Calculated properties

Calculations on LiMnO₂ (P2/c) (at 4 gigapascals) with CHGNet 0.3.0 (machine-learned potential) yield a cell volume per atom of 9 A^3/atom. As measured, LiMnO2 (Pmmn) at ambient pressure has a volume of 9.24 Å³/atom (diffraction).
With PBE, we obtain for ordered ZnS₀.₅Te₀.₅ (P3m1) (at 1.5 gigapascals) a cell volume per atom of 24 A^3/atom.
Calculations on NiZnSb (F-43m) (+1% uniaxial strain along [111]) with PBEsol yield a cell volume per atom of 17 A^3/atom.
Calculations on Ga₂AlSbAs₂ (Imm2) with MACE-MPA-0+D3(BJ) (machine-learned potential) yield a cell volume per atom of 25 A^3/atom.
With Buckingham (force field), we obtain for rutile (TiO₂) (ε_[110] = +4.5%, uniaxial) a cell volume per atom of 10 A^3/atom. When unstrained TiO2 (P42/mnm) is measured, the volume is 10.41 Å³/atom (diffraction).
With PBE, we obtain for Ta₂WCN₂ (Pm) a cell volume per atom of 11 A^3/atom.
With PBE+D3(BJ), we obtain for AuHO (Aem2) (under biaxial strain of -2.4% in the (100) plane) a cell volume per atom of 12 A^3/atom.
Calculations on Sb2Se3 (C2/m) with LDA yield a cell volume per atom of 26 A^3/atom. Experiment gives Sb2Se3 (Pnma) a volume of 27.09 Å³/atom (diffraction).
Calculations on K₂BaSnO₄ (C2/m) with SevenNet-l3i5+D3(BJ) (machine-learned potential) yield a cell volume per atom of 17 A^3/atom.
With PBE, we obtain for ordered Hf₀.₇₅Zr₀.₂₅O₂ (P4̄2m) (under biaxial strain of +0.8% in the (001) plane) a cell volume per atom of 12 A^3/atom.
With PET-OMat-S (machine-learned potential), we obtain for ordered W₀.₅Mo₀.₅Ru₃ (P6̄m2) a cell volume per atom of 14 A^3/atom.
With vdW-DF-C09, we obtain for CSi2O6 (C2) a cell volume per atom of 10 A^3/atom.